First-principles data

Calculations on GeMg2O6Si (R3, rhombohedral) with PBE0@PBE yield a theoretical minimum direct band gap of 6.025 eV. Calculations on H6Mg2Os (Fm-3m, cubic) with GW (G0W0 from PBE) yield a theoretical minimum direct band gap of 4.673 eV. In experiments on unstrained GaP (F-43m), the smallest direct gap is 2.9 eV (300 K). With DFT-HSE06, we obtain for gallium(III) phosphide (R-3m, rhombohedral) (-1% (11-20) biaxial strain) a theoretical minimum direct band gap of 1.959 eV. Calculations on LuO7ScSi2 (C2, monoclinic) with DFT-PBE yield a theoretical minimum direct band gap of 4.760 eV. With HSEsol, we obtain for Au2BiSbSe4 (Cc, monoclinic) a theoretical minimum direct band gap of 1.686 eV. With rSCAN, we obtain for Al2Ba3O8Ti (Cm, monoclinic) a theoretical minimum direct band gap of 2.665 eV. Calculations on AsCa3Cl3 (Pm-3m, cubic) with HSE06@PBE yield a theoretical minimum direct band gap of 2.826 eV. Calculations on rhombohedral germanium monotelluride (+2% (0001) biaxial strain) with GW (G0W0 from PBE) yield a theoretical minimum direct band gap of 0.505 eV. Calculations on cristobalite-type boron phosphate (constrained to the BAsO4 lattice) with HSE06@PBE yield a theoretical minimum direct band gap of 9.058 eV. Calculations on orthorhombic zinc silicon nitride (20 GPa) with HSE06@PBE yield a theoretical minimum direct band gap of 5.856 eV. With HSE06@PBE, we obtain for Al2LuO6Y (R32, rhombohedral) a theoretical minimum direct band gap of 7.082 eV. With DFT-HSE06, we obtain for brownmillerite In2O5Sr2 a theoretical minimum direct band gap of 2.299 eV. Experiment gives ScNbO4 (monoclinic wolframite-type, P2/c) a band gap of 4.8 eV (powder, UV-vis diffuse reflectance). Calculations on ScNbO4 (P-4m2) with HSEsol yield a theoretical minimum direct band gap of 3.439 eV. Experiment gives GeO2 (rutile, P42/mnm) a band gap of 4.68 eV. With DFT-PBE, we obtain for germania (P6_322, hexagonal) a theoretical minimum direct band gap of 3.195 eV. Calculations on AsSb3Se3Te3 (Cm, monoclinic) with DFT (LDA) (remark: doubtful: the gap is so narrow that the bands may be crossed or inverted) yield a theoretical minimum direct band gap of 0.245 eV. Calculations on Ge2Se3Sn2Te (Pm, monoclinic) (strained +2.25% in shear between [010] and [001]) with HSE06@PBE (remark: doubtful: the k-points may have missed a band edge, or a crossing of bands) yield a theoretical minimum direct band gap of 1.123 eV. With GLLB-SC, we obtain for Mo4S5Te3 (Cm, monoclinic) a theoretical minimum direct band gap of 1.190 eV. Calculations on GeSi5 (Pmma, orthorhombic) with GW (G0W0 from PBE) yield a theoretical minimum direct band gap of 1.160 eV. Calculations on Al2Ge3Li2O12Si (P1, triclinic) (under uniaxial strain of -1.6% in the [100] direction) with HSE06@PBE yield a theoretical minimum direct band gap of 5.640 eV. Calculations on NaLi2CuHfSe4 (P-42m) with DFT-PBE yield a theoretical minimum direct band gap of 2.462 eV. Calculations on a freestanding sheet of silver(I) bromide with DFT-PBEsol yield a theoretical minimum direct band gap of 1.763 eV. Experimentally, Zr3N4 (I-43d) has a band gap of 1.6 eV (cubic Th3P4 type, direct; spectroscopy combined with theory, soft X-ray spectroscopy). Calculations on Th3P4-type zirconium(IV) nitride with DFT-PBE yield a theoretical minimum direct band gap of 0.821 eV. With PW91, we obtain for strontium indium sulfide (Cccm, orthorhombic) (strained +4.5% in shear between [010] and [100]) a theoretical minimum direct band gap of 2.189 eV. With DFT-PBE, we obtain for a freestanding sheet of GeSc2Se2Te2 (remark: doubtful: the gap is so narrow that the bands may be crossed or inverted) a theoretical minimum direct band gap of 0.175 eV.